Simulation summary

We ran PBEsol on CdO8W2Zn (space group P2) (biaxial ε∥ = -1%, (001) plane) and found that its theoretical band gap is 2.9 eV. We ran r2SCAN on Cd3HgS2Se2 (space group P3m1) (biaxial ε∥ = -1%, (0001) plane) and found that its unit cell dimension a is 4.220 Å, its unit-cell parameter c is 14.03 Å, its ρ is 5.834 g cm⁻³, its ⟨dNN⟩ is 2.583 Å, its min. Se–1NN distance is 2.626 Å and its longest Se–neighbour distance in the first coordination sphere is 2.658 Å. We ran PBE on As2PbSn (space group R3m) and found that its average DOS within approximately ±0.2 eV of the Fermi level is 0.510 states/eV per atom. When a two-dimensional (2D) nanosheet of S6SnZr2 is calculated with PBE, the hole effective mass mh* harmonically averaged over directions is 0.328 m_0. We ran PBE on Ag6InSi (space group P4/mmm) (biaxial ε∥ = +1.5%, (001) plane) and found that its average volume per atom is 18 Å³/atom. We ran PBE+D3(BJ) on BiSbSe3 (space group Cm) and found that its average distance from the Se site to its first coordination shell is 2.900 Å. When Mn2NiPt (space group Pmmm) is calculated with RPBE (remark: doubtful; without LO-TO splitting), the highest-frequency Γ mode without LO–TO splitting is 268 1/cm. When Mg2GeSiN4 (space group P21) (+0.5% biaxial strain in the (010) plane) is calculated with PBEsol, the unit cell dimension a is 5.417 Å, the lattice parameter b is 5.057 Å, the unit-cell parameter c is 6.583 Å, the ρ is 3.782 g cm⁻³, the ⟨dNN⟩ is 1.857 Å and the min. Si–1NN distance is 1.749 Å. We ran PBEsol on AgAlAu2Li4 (space group R-3m) and found that its heat of formation is -0.4 eV per atom. We ran PBE on Co6ErGe4Sn2 (space group P6/mmm) and found that its heat of formation is -0.3 eV per atom. When Cr2Hf2N5Nb (space group R3m) (biaxial ε∥ = -1%, (0001) plane) is calculated with LDA, the maximum spin magnetic moment on a single atom is 1.842 μ_B and the average in-plane normal stress (+ tensile, − compressive) is -5.021 GPa. When O4SnZr (space group C2) is calculated with PBE, the average volume per atom is 27 Å³/atom. When PbGe (space group F-43m) (+0.8% uniaxial strain along [111]) is calculated with LDA, the theoretical band gap is 0.0 eV. When L10 PdPt is calculated with PBE (remark: doubtful), the average DOS within approximately ±0.4 eV of the Fermi level is 1.606 states/eV per atom and the relative energy E_rel (reference: R-3m ordering) is 8.037 meV/atom. When NaBiS2 (space group C2/m) is calculated with PBE, the relative energy E_rel (reference: Fdd2 ordering) is -20.93 meV/atom. When L10 FePd is calculated with PBE (remark: without LO-TO splitting), the highest-frequency Γ mode without LO–TO splitting is 234 1/cm. When Ba2NbO6Sc (space group P4/mmm) (ε_[110] = +1%, uniaxial) is calculated with r2SCAN, the unit cell dimension a is 4.131 Å, the unit-cell parameter c is 8.286 Å, the ρ is 5.971 g cm⁻³, the ⟨dNN⟩ is 2.177 Å, the min. Sc–1NN distance is 2.066 Å and the longest Sc–neighbour distance in the first coordination sphere is 2.207 Å. We ran PET-OMAD-S (machine-learned potential) on Cl6CsLi4Rb (space group C2/m) and found that its heat of formation is -1.9 eV per atom. When Ge2PbSn (space group R3m) is calculated with SCAN, the average DOS within approximately ±0.2 eV of the Fermi level is 0.124 states/eV per atom. Measurements on HfO2 (P21/c) find a Debye temperature of 484 K (polycrystal, from elastic constants, from sonic-resonance elastic moduli). When cubic HfO2 (space group Fm-3m) is calculated with SevenNet-0 (machine-learned potential), the θD^el is 472.0 K. When O4SiSn (space group Pnc2) is calculated with PBEsol, the heat of formation is -2.2 eV per atom. When AgAs4Co (space group P21/c) is calculated with vdW-DF-cx, the average DOS within approximately ±0.4 eV of the Fermi level is 0.475 states/eV per atom. When theta-Al2O3 is calculated with PBEsol, the min. Al–1NN distance is 1.761 Å and the longest Al–neighbour distance in the first coordination sphere is 2.000 Å. When NbTaSi4 (space group Pmma) is calculated with SevenNet-0 (machine-learned potential), the bulk modulus K is 164 GPa. When O3PbTi (P4mm) at ambient pressure is measured, the volume is 12.66 Å³/atom (90 K, diffraction). When O3PbTi (space group Pm-3m) (at 5 gigapascals) is calculated with PBEsol, the average volume per atom is 12 Å³/atom. When BaO6SrTi2 (space group Fm-3m) is calculated with PBE (remark: doubtful: it includes the strain energy of another functional's geometry), the heat of formation is -3.1 eV per atom. We ran PBE on GeIr2Si (space group P21) (biaxial ε∥ = +1.5%, (001) plane) and found that its unit cell dimension a is 4.918 Å, its lattice parameter b is 4.910 Å, its unit-cell parameter c is 4.773 Å, its ρ is 13.98 g cm⁻³, its ⟨dNN⟩ is 2.511 Å and its min. Ge–1NN distance is 2.498 Å. We ran HSE06 on MgS6Se2Zn7 (space group P3m1) (biaxial ε∥ = -3%, (0001) plane) and found that its theoretical lowest direct band-gap energy E_dir is 2.670 eV. When cubic BiLi3 (ε_[111] = -1.5%, uniaxial) is calculated with PET-OMat-S (machine-learned potential), the average volume per atom is 19 Å³/atom. When (In0.25Ga0.75)2O3 (alloy) is measured, the band gap is 4.55 eV (film). When Ga3InO6 (space group R3) (biaxial ε∥ = +1%, (0001) plane) is calculated with LDA, the theoretical band gap is 2.2 eV. We ran SevenNet-0 (machine-learned potential) on C2ISc3 (space group P-3m1) and found that its Voigt–Reuss–Hill shear modulus is 56.95 GPa, its Hill Young's modulus EH is 144.3 GPa, its elastic stiffness constant C11 is 210.5 GPa, its elastic stiffness constant C12 is 75.82 GPa, its elastic stiffness constant C13 is 45.07 GPa and its elastic stiffness constant C33 is 182.0 GPa. We ran PBE+D3(BJ) on Al2SSe (space group R3m) (using the Ga2SeS cell parameters) and found that its ⟨dNN⟩ is 2.392 Å and its avg. NN distance at the Al site (4 neighbors) is 2.433 Å.